{"compound": "hexagonal SnIn", "space_group": "P-6m2", "system": "3 + 3 superlattice", "method": "HSE", "calculated bandgap [eV]": 0.00, "measured": "SnIn (phase not stated): band gap 0 eV (a metal, no gap)"}
{"compound": "GeSeS", "space_group": "P-4m2", "system": "2 + 2 superlattice", "method": "evGW0@r2SCAN", "calculated bandgap [eV]": 1.48}
{"compound": "hexagonal CuCNS", "space_group": "P63mc", "method": "rSCAN", "calculated bandgap [eV]": 2.38, "measured": "band gap 3.6 eV"}
{"compound": "tetragonal Pt2SrGeSi", "space_group": "P4/nmm", "method": "r²SCAN", "calculated bandgap [eV]": 0.00}
{"compound": "Sn3Pb3Se2Te4", "space_group": "Pm", "method": "BEEF-vdW", "calculated bandgap [eV]": 0.34}
{"compound": "monoclinic FeScSiSe", "space_group": "C2/m", "system": "2 + 2 superlattice", "method": "HSE", "calculated bandgap [eV]": 0.00}
{"compound": "Nb2CoIrNi8", "space_group": "P-4m2", "system": "1 + 1 superlattice", "method": "GGA-PBEsol", "calculated bandgap [eV]": 0.00}
{"compound": "Zn2InGaP2O2", "space_group": "Pm", "system": "1 + 1 superlattice", "method": "HSE", "remark": "doubtful", "calculated bandgap [eV]": 0.26}
{"compound": "hexagonal LiSrP", "space_group": "P-6m2", "method": "r²SCAN", "calculated bandgap [eV]": 1.17}
{"compound": "monoclinic SbTeSe", "space_group": "C2/m", "method": "LDA", "calculated bandgap [eV]": 0.24}
{"compound": "orthorhombic Nb4ScZrHf2", "space_group": "Cmm2", "system": "1 + 1 superlattice", "method": "HSE", "calculated bandgap [eV]": 0.00}
{"compound": "wurtzite GaAs", "method": "HSE", "calculated bandgap [eV]": 1.37, "measured": "GaAs (F-43m): band gap 1.43 eV (bulk)"}
{"compound": "ZnSnO3", "system": "sheet, two layers, turned 180°, O over a deeper O", "method": "BEEF-vdW", "calculated bandgap [eV]": 0.00}
{"compound": "tetragonal Ga3Rh2Ir", "space_group": "P4/mmm", "method": "HSE", "calculated bandgap [eV]": 0.00}
{"compound": "rhombohedral WV3Zr2", "space_group": "R-3m", "method": "PBEsol+DMFT", "calculated bandgap [eV]": 0.00}
{"compound": "PtAuIn3", "space_group": "P2/m", "system": "1 + 1 superlattice", "method": "r²SCAN", "calculated bandgap [eV]": 0.00}